First-principles data

NbPt (Amm2); MACE-MPA-0 (machine-learned potential); formation energy: -0.50 eV/atom
Pd6Ge2S (P-62m); WC; cell volume per atom: 14.7 A^3/atom
Zn$_{3}$CdO$_{4}$ (R3m), -0.8% biaxial strain in the (11-20) plane; PBEsol (remark: without LO-TO splitting); highest Γ-point phonon frequency: 571 cm^-1
Na2CdSnS4 (I-4), +2.25% shear strain between [110] and [001]; PBEsol; frequency of the lowest Γ-point optical mode (negative values denote imaginary frequencies): 67.34 cm^-1; average ε$_{∞}$: 4.634; direction-averaged n(0): 2.153
MoWTaTi (Cmm2); LDA; density of states within about 0.2 eV of the Fermi energy: 1.050 states/eV per atom; average v$_{F}$: 3.976 10⁵ m/s
SnCuLa (F$\bar{4}$3m); r²SCAN; density: 7.000 g/cm3; mean distance to the closest neighbouring atom: 2.914 Å; cell length a: 6.729 Å; mean bond length between the Cu site and its 8 nearest neighbours: 2.914 Å
MoIr3 (P63/mmc); r²SCAN; cell length a: 5.503 Å; lattice parameter c: 4.387 Å; density: 19.41 g/cm3; mean distance to the closest neighbouring atom: 2.707 Å; distance from molybdenum to the closest atom in its first coordination shell: 2.710 Å; longest center-to-vertex distance in the Mo coordination polyhedron: 2.752 Å [lab value: a = 5.487, c = 4.385 Å (polycrystal, X-ray powder diffraction)]
HfMo$_{2}$O$_{8}$ (hafnium molybdate) (P$\bar{3}$m1); rVV10 (remark: doubtful: it relaxed to a cell whose proportions differ from the given one's by over 8%; without LO-TO splitting); highest Γ-point phonon frequency: 979 cm^-1
Ru$_{2}$Sc$_{3}$Al (P4/mmm); PBEsol; density of states within about 0.2 eV of the Fermi energy: 0.503 states/eV per atom; Voigt–Reuss–Hill shear modulus: 60.31 GPa; VRH Young's modulus: 154.9 GPa; elastic tensor component C$_{11}$: 222.4 GPa; elastic tensor component C$_{12}$: 75.22 GPa; elastic tensor component C$_{13}$: 84.51 GPa
YC (yttrium monocarbide) (R$\bar{3}$m); PBEsol; calculated band gap: 0.00 eV
Au$_{2}$RaBr$_{6}$ (Immm); PBEsol; density of states within about 0.2 eV of the Fermi energy: 0.308 states/eV per atom; Voigt–Reuss–Hill shear modulus: 7.91 GPa; VRH Young's modulus: 21.69 GPa; Poisson's ratio (Voigt–Reuss–Hill average): 0.370; polycrystalline longitudinal sound velocity: 2.420 km s⁻¹; polycrystalline shear wave velocity: 1.098 km s⁻¹
HfSeH$_{2}$ (Pmn2$_{1}$); PET-OMAD-S (machine-learned potential) (remark: without LO-TO splitting); highest Γ-point phonon frequency: 1403 cm^-1
Co$_{3}$TaTi$_{4}$ (P4/mmm); r²SCAN (remark: without LO-TO splitting); highest Γ-point phonon frequency: 321 cm^-1
Si3GeC6 (Cm); HSE06; calculated minimum direct band gap: 1.982 eV
Ba2Au (P-3m1); PBEsol; density of states within about 0.2 eV of the Fermi energy: 0.776 states/eV per atom; average v$_{F}$: 4.421 10⁵ m/s; Voigt–Reuss–Hill shear modulus: 6.19 GPa; VRH Young's modulus: 16.06 GPa; elastic tensor component C$_{11}$: 28.15 GPa; elastic tensor component C$_{12}$: 9.69 GPa
CuYOSe (P4/nmm); PBEsol; θ$_{D}$ from the mean sound velocity: 335.3 K
Ga$_{6}$PSb$_{5}$ (Pmm2); LDA; calculated band gap: 0.00 eV
cubic boron monoarsenide; mBEEF; calculated minimum direct band gap: 3.707 eV [lab value: smallest direct gap = 4.12 eV (298 K, ellipsometry)]
BiYK$_{2}$Te$_{4}$ (P2/m); r²SCAN (remark: doubtful); hole effective mass (harmonic mean over directions): 0.624 m_e
PtCu3 (P63/mmc); r²SCAN; polycrystalline shear wave velocity: 2.020 km s⁻¹; θ$_{D}$ from the mean sound velocity: 292.0 K
SiTeS (Ima2); r²SCAN+D3(BJ); cell volume per atom: 30.5 A^3/atom
SnCa$_{3}$F$_{2}$ (Cmcm), -0.8% biaxial strain in the (001) plane; r²SCAN (remark: doubtful); average ε$_{∞}$: 9.123; direction-averaged n(0): 3.020
NiFe$_{5}$ (P4/mmm), +3% uniaxial strain along [001]; PBEsol (remark: not the ground state); density of states within about 0.2 eV of the Fermi energy: 0.887 states/eV per atom; spin polarization ratio near the Fermi energy: 3.50 %; largest local magnetic moment (spin contribution): 2.379 μ_B; strain energy per atom: 7.776 meV atom⁻¹; σ$_{uniaxial}$ (tensile > 0): 7.747 GPa
AlAuS$_{2}$ (R$\bar{3}$m), -1% biaxial strain in the (0001) plane; HSE06; calculated band gap: 2.42 eV